DFT (PBEsol) run on NP-LaPdSn, substitutional Ba on the La site, 1/8 substitution finished: density of states within about 0.4 eV of the Fermi energy = 0.695 states/eV per atom
r2SCAN+rVV10 run on CrIr (P6̄m2, No. 187), (112̄0) surface plane, film thickness 12.0 Å (remark: doubtful: the cells may be in different spin or electronic states, so their differences needn't come from the stated change) finished: work function φ = 4.78 eV
DFT (PBEsol) run on MgZrRh (P4/nmm, No. 129) finished: density of states within about 0.4 eV of the Fermi energy = 0.596 states/eV per atom
DFT (LDA) run on Mo₃S₃Se₂Te (P3m1, No. 156), neutral Te self-interstitial, supercell size: 36 atoms, reference: pure elements (remark: doubtful: it includes the strain energy of another functional's geometry) finished: E_form = 2.29 eV
optB88-vdW run on Ti₃PtO (I4/mcm, No. 140), neutral vacancy on the Ti sublattice (14-fold site), 40 atoms per supercell finished: density of states within about 0.4 eV of the Fermi energy = 0.913 states/eV per atom
PBEsol+U run on SrSnO₃ (Imma, No. 74), substitutional Mo on the Sn site, 1/8 substitution (remark: doubtful: differences from other cells or methods may come from unequal k-meshes, smearings or other settings) finished: max. atomic spin moment m_s = 1.751 μ_B
hybrid DFT (HSE06) run on Rb2Mn3Se4 (Ibam), neutral Mn interstitial, 36-atom cell (remark: not the ground state) finished: theoretical widest gap in the density of states around E_F = 1.344 eV, theoretical HOMO-LUMO energy gap ΔE_HL = 0.141 eV, total magnetization of the cell = 63 μ_B, max. atomic spin moment m_s = 4.574 μ_B
DFT (r2SCAN) run on CoPTe (Pca2₁, No. 29) finished: theoretical band-gap energy = 0.49 eV
PET-OMAD-S (machine-learned potential) run on Ti5ZnSb2 (I4/mcm) finished: shear modulus (VRH average) = 57.32 GPa, polycrystalline Young's modulus (Hill) = 148.0 GPa, second-order elastic constant C11 = 224.3 GPa, second-order elastic constant C12 = 86.09 GPa, second-order elastic constant C13 = 66.15 GPa, second-order elastic constant C33 = 185.3 GPa
WC run on VPt (P4/mmm), (110) surface, 9.4 Å film finished: density of states within about 0.2 eV of the Fermi energy = 1.085 states/eV per atom
DFT (r2SCAN) run on Pd3ZnIn2 (P4/mmm), (110) surface, 11.2 Å film finished: surface energy per unit area = 0.98 J/m2
DFT (LDA) run on Hf₃TaAl₂C₂ (P3m1, No. 156), substitutional Zr on the Hf site (site 2 of 3), 1/12 substitution (remark: doubtful: it includes the strain energy of another functional's geometry) finished: substitution energy E_sub = 0.12 eV
hybrid DFT (HSE06) run on Mg₄VO₅ (I4/m, No. 87), (001) surface plane, film thickness 4.2 Å (remark: not the ground state) finished: mean distance to the closest neighbouring atom = 2.083 Å, film thickness (nucleus to nucleus) = 2.161 Å, smallest interatomic separation = 2.073 Å
DFT (r2SCAN) run on Cu₂CdSiS₂Se₂ (C2, No. 5), substitutional Tl on the Cd site, 1/4 substitution finished: substitution energy E_sub = 1.34 eV
DFT (r2SCAN) run on MnPd2Al4 (C2/m) finished: theoretical band-gap energy = 0.00 eV
PET-OMat-S (machine-learned potential) run on TaNb4Si3 (I4/mcm) finished: second-order elastic constant C44 = 71.80 GPa, Voigt-Reuss-Hill Poisson ratio ν_VRH = 0.278, isotropic aggregate V_P = 6.216 km/s, polycrystalline transverse sound velocity = 3.448 km/s, θ_D from elastic constants = 451.5 K
vdW-DF-cx run on CaPdIn₂, film, in (001) orientation,, ca. 8 Å thick, outermost indium exchanged for cadmium finished: work function φ = 3.97 eV
DFT (r2SCAN) run on CsH (P6̄m2, No. 187), neutral vacancy on the Cs sublattice, 36 atoms per supercell finished: mean outward NN displacement Δr around the defect = 0.238 Å, largest displacement of a host atom = 0.409 Å
hybrid DFT (HSE06) run on Zr₅Ge₃N (P6₃/mcm, No. 193), substitutional Hf on the Zr site (8-fold site), x_Hf = 3.33% finished: density of states within about 0.4 eV of the Fermi energy = 0.333 states/eV per atom
rev-vdW-DF2 run on Pt₇Sn (Fm3̄m, No. 225), substitutional Zn on the Sn site, 1/4 substitution finished: density of states within about 0.4 eV of the Fermi energy = 1.010 states/eV per atom
DFT (r2SCAN) run on CsCu2Cl2I (P21/m), neutral Cl interstitial, 24-atom cell, from the pure elements finished: E_form = 0.02 eV
PET-OMAD-S (machine-learned potential) run on MgHf12In3 (P4/mmm) finished: ΔH_f = -0.11 eV/atom
DFT (PBEsol) run on B20 PtAl (P213), (001) surface, 9.7 Å film finished: work function φ = 4.58 eV
DSH run on Ag₃PS₄ (Pmn2₁, No. 31), substitutional Ir on the P site, 1/4 substitution finished: theoretical widest gap in the density of states around E_F = 1.810 eV, theoretical HOMO-LUMO energy gap ΔE_HL = 1.810 eV; vs lab value: undoped Ag3PS4 (Pmn21): band gap 2.43 eV (powder, diffuse reflectance)
hybrid DFT (HSE06) run on NbCrSi (P6̄2m, No. 189), (101̄0) surface plane, film thickness 5.7 Å finished: theoretical band-gap energy = 0.00 eV
PET-OMat-S (machine-learned potential) run on LaCoIrGe2 (I-4m2) finished: mean atomic volume = 18.2 Å³/atom
hybrid DFT (HSE06) run on PdNi2S4 (I41/amd), neutral Ni-on-Pd antisite, 28-atom cell finished: density of states within about 0.4 eV of the Fermi energy = 0.377 states/eV per atom
DFT (r2SCAN) run on BeTe (F-43m), S substituting for Te, 1 in 27 finished: cell parameter a = 5.631 Å, average nearest-neighbor distance at the 4-coordinate dopant site = 2.211 Å, change in average atomic volume = -1.471 %
DFT (PBEsol) run on Al2B4N5As (Cm), Ga substituting for Al (site 1 of 2), 1 in 8 (remark: doubtful: the cell isn't fully relaxed) finished: density of states within about 0.4 eV of the Fermi energy = 0.048 states/eV per atom
hybrid DFT (HSE06) run on SrCrO4 (I41/a), Mo substituting for Cr, 1 in 4 finished: cell parameter a = 5.263 Å, c lattice constant = 12.29 Å, average nearest-neighbor distance at the 4-coordinate dopant site = 1.756 Å, change in average atomic volume = 1.809 %
Stillinger-Weber (force field) run on Cd₄TeS₂Se (Cm, No. 8) finished: shear modulus (VRH average) = 31.14 GPa, polycrystalline Young's modulus (Hill) = 78.30 GPa, highest Γ-point phonon frequency of the simulation cell = 357.4 cm-1, Cd₄S₃Se–Cd₄Te₃Se mixing energy (Cm endmembers as reference) = 23.68 meV per atom, Voigt-Reuss-Hill Poisson ratio ν_VRH = 0.257, isotropic aggregate V_P = 4.197 km/s
hybrid DFT (HSE06) run on CdHg7Te8 (Cm), Se substituting for Te (site 3 of 8), 1 in 24 (remark: doubtful: it includes the strain energy of another functional's geometry) finished: substitution energy E_sub = 0.01 eV